formula; space group; theory; elastic constant C33 [GPa]; elastic constant C44 [GPa]; elastic constant C66 [GPa]; experimental value
2H-SnS₂; P3̄m1, #164; HSEsol; 9.5; 4.2; 49.0; C33 = 39 GPa (2H (also labelled 1T), trigonal berndtite, single crystal, 295 K, rho*v_L^2 from time-domain Brillouin scattering velocity)